Simulation summary

compound; symmetry; system; lab value; functional; remark; result
K2CdCl2Br2; I4/mmm; -; -; DFT-HSE06; -; "stiffness matrix element C33 33.14 GPa; stiffness matrix element C44 5.74 GPa; Poisson's ratio (Hill) 0.315; isotropic aggregate VP 3.139 km/s; S-wave velocity of the polycrystalline material 1.630 km/s; Debye temperature derived from elastic moduli 170.3 K"
Mg3ZnO4; Cmmm; +1% biaxial strain in the (001) plane; -; rigid-ion Morse (force field); -; "total energy per atom referenced to zero strain 2.013 meV atom⁻¹; average of the two in-plane principal stresses (tension taken as positive) 3.381 GPa"
cubic Pt3V; Pm-3m; +3% uniaxial strain along [001]; unstrained Pt3V (Pm-3m): volume = 14.49 Å³/atom (diffraction); DFT (LDA); -; cell volume per atom 14.4 Å³ per atom
tetragonal NbTiLu2Ge2; P-4m2; -; -; PET-OMat-S (machine-learned potential); without LO-TO splitting; highest optical phonon frequency at Γ 275 cm^-1
orthorhombic LiSi2As3; Imm2; -; -; SevenNet-l3i5 (machine-learned potential); -; lowest optical phonon frequency at Γ (imaginary shown as negative) 63.48 cm^-1
L12 Rh3Ta; -; -2.4% uniaxial strain along [110]; unstrained Rh3Ta (Pm-3m): volume = 14.38 Å³/atom (diffraction); r2SCAN+SOC; -; cell volume per atom 14.2 Å³ per atom
orthorhombic Al3CuNiRu; Amm2; -; -; BLYP; -; near-Fermi-level density of states (DOS, window half-width ≈ 0.2 eV) 0.522 states/eV per atom
MgCdO2; R3m; -; -; PET-MAD-S 1.6 (machine-learned potential); without LO-TO splitting; highest optical phonon frequency at Γ 564 cm^-1
orthorhombic InCs2Sb; Amm2; -; -; PBEsol+D3(BJ); -; calculated Eg (direct) 0.161 eV
tetragonal YMg2; I4/mmm; -; -; OFR2; -; "near-Fermi-level density of states (DOS, window half-width ≈ 0.2 eV) 0.907 states/eV per atom; average electron speed at the Fermi level 4.287 10⁵ m/s"
ZnIn2SnN4; I-4; on the lattice of ZnGa2SnN4; -; DFT-PBEsol; doubtful: the gap is so narrow that the bands may be crossed or inverted; calculated electronic band gap 0.10 eV
trigonal TaSi3C4; P3m1; -; -; optB88-vdW; doubtful: it includes the strain energy of another functional's geometry; heat of formation -0.10 eV/atom
Zr2PdBi3; P-4m2; -; -; DFT-r2SCAN; -; heat of formation -0.39 eV/atom
orthorhombic K5H4Cl; Immm; -; -; DFT-HSE06; -; calculated electronic band gap 4.65 eV
YRu2P2; I4/mmm; -; -; SG4; -; cell volume per atom 15.2 Å³ per atom
rhombohedral CaSrS2; R-3m; -; -; PET-MAD-S 1.6 (machine-learned potential); -; "modulus of rigidity (Hill average) 36.55 GPa; E_VRH 89.99 GPa; stiffness matrix element C11 101.3 GPa; stiffness matrix element C12 29.60 GPa; stiffness matrix element C13 36.19 GPa; stiffness matrix element C33 95.27 GPa"